First-principles data

compound, symmetry, case, functional, calculated VBM–CBM gap [eV], experiment
Ga8Ba9C48, P-6m2, -, r2SCAN+rVV10, 0.00, -
TiBi12O20, I23, -, G0W0 with spin-orbit coupling, 3.42, band gap 3.1 eV (optical absorption edge)
Ba2ZnNiO5, Amm2, -, r2SCAN+U, 1.35, -
GdAl23Ge6O48, Pm, -, PBE0, 6.37, -
W4V5Bi4TlO32, P1, -, DFT-HSE06, 2.04, -
Sr2Cs3F7, I4/mmm, -, r2SCAN+rVV10, 6.63, -
V2O5, P-3m1, without spin polarization, DFT-r2SCAN, 2.21, "V2O5 (orthorhombic, Pmmn): optical gap 2.2 eV (single crystal, optical absorption edge)"
MnZnCa3O6, R-3c, -, DFT-HSE06, 4.29, -
chalcopyrite BeGeP2, -, start: r²SCAN, GW (G0W0@r2SCAN), 1.80, -
SnPb19O20, P4, -, DFT-HSE06, 1.97, -
Lu8Si4O21, P1, -, PBE0, 6.80, -
PbZnB2O6, P2/c, -, DFT-HSE06, 2.30, -
Zn5Sn4Ta2O18, R-3, -, r2SCANh, 4.00, -
MnLiO4, Cmcm, -, DFT-HSE06, 2.59, -
Cs2HgSnS4, P2/c, -, r2SCAN+rVV10, 2.36, -
ordered Mg0.6Zn0.4O, C2/m, -, DFT-HSE06, 4.43, -
ordered IrAsTe0.5Se0.5, P2_1, -, r2SCAN+rVV10, 1.15, -
Ca10AgO2(PO4)6, P-3, -, DFT-HSE06, 1.53, -
alpha-GeSe, Pnma, -, DFT-HSE06, 1.36, "band gap 1.13 eV (single crystal, room-temperature absorption)"
alumotantite (TaAlO4), -, -, DFT-HSE06, 4.99, -
Mo6HfS14Br6Cl6, R-3m, -, DFT-HSE06, 2.84, -
RuZn3I8, P6_3mc, -, HSE06+D3, 2.48, -
NaMg6AlGe3O14HF, P-1, -, DFT-r2SCAN, 1.92, -
Mo3MgTe4, P-1, -, DFT-HSE06, 1.34, -